DFT results

Within PBEsol, CuMn2BiSe4 [Cm] (-1% uniaxial strain along [010]) is found to have a volume of 24 Å³ per atom. Within PET-OMAD-S (machine-learned potential), Mg₃Cu₂O₄Cl₂ [#139] (at 3 GPa) is found to have a volume of 12 Å³ per atom. Within PBEsol, Ba₂TiRuO₆ [#25] is found to have a volume of 13 Å³ per atom. InYAl₂N₄ [#111] was studied in PBE, where its volume equals 14 Å³ per atom. Within SevenNet-0 (machine-learned potential), PdAu₄Cu₃Sn₄ [#12] is found to have a volume of 19 Å³ per atom. Within LDA, SnHfO₃ [#148] (-1.5% biaxial strain in the (0001) plane) is found to have a volume of 16 Å³ per atom. AgAl₇ [#12] (at 3 GPa) was studied in EAM (force field), where its volume equals 16 Å³ per atom. spinel silicon nitride (-1% biaxial strain in the (001) plane) was studied in CHGNet 0.3.0 (machine-learned potential), where its volume equals 8 Å³ per atom. When unstrained Si3N4 (P63/m) is measured, the volume is 10.42 Å³/atom (diffraction). KTiSe₂ [#160] (-4.5% biaxial strain in the (0001) plane) was studied in PBEsol, where its volume equals 22 Å³ per atom. MnCoCr₄O₈ [#216] was studied in PBE+U, where its volume equals 11 Å³ per atom. Sn5Ge11 [Pmm2] (+1.5% biaxial strain in the (010) plane) was studied in PBEsol, where its volume equals 27 Å³ per atom. Within PBEsol, InGaPSb [Pmm2] is found to have a volume of 27 Å³ per atom. Within vdW-DF, alpha-PbO2-type germanium dioxide is found to have a volume of 10 Å³ per atom. As measured, GeO2 (P42/mnm) has a volume of 9.22 Å³/atom (diffraction). Within PBEsol, MgInB₂C₂ [#25] is found to have a volume of 12 Å³ per atom. Within PBE, sodium chloride (at 2 GPa) is found to have a volume of 21 Å³ per atom. Experiment gives NaCl (Fm-3m) at ambient pressure a volume of 22.43 Å³/atom (298 K, diffraction). Co₃Ge₂Se₂ [#166] was studied in PET-OMat-S (machine-learned potential), where its volume equals 15 Å³ per atom. Within PET-OMat-S (machine-learned potential), BaSrHf₂O₆ [#123] (+2% biaxial strain in the (100) plane) is found to have a volume of 15 Å³ per atom. Within r²SCAN+D3(BJ), AuP₂SbSe₆ [#5] is found to have a volume of 26 Å³ per atom. Mn₃Cu₃ZnAl₅ [#99] (-0.8% uniaxial strain along [100]) was studied in PET-OMat-S (machine-learned potential), where its volume equals 13 Å³ per atom. HfZrCrN₃ [#156] was studied in SevenNet-l3i5 (machine-learned potential) (remark: not the ground state), where its volume equals 11 Å³ per atom. Within PET-MAD-S 1.6 (machine-learned potential), Mo₂Nb₃N₅ [#166] is found to have a volume of 11 Å³ per atom. Within SevenNet-0 (machine-learned potential), MnFeNi2 [Pmmm] (+1.6% biaxial strain in the (001) plane) (remark: not the ground state) is found to have a volume of 12 Å³ per atom. Within PBE, TiNbAlC [#164] (+1.5% biaxial strain in the (0001) plane) is found to have a volume of 15 Å³ per atom. ordered ZnS₀.₅Se₀.₅ [#156] (+1.5% biaxial strain in the (0001) plane) was studied in LDA, where its volume equals 21 Å³ per atom.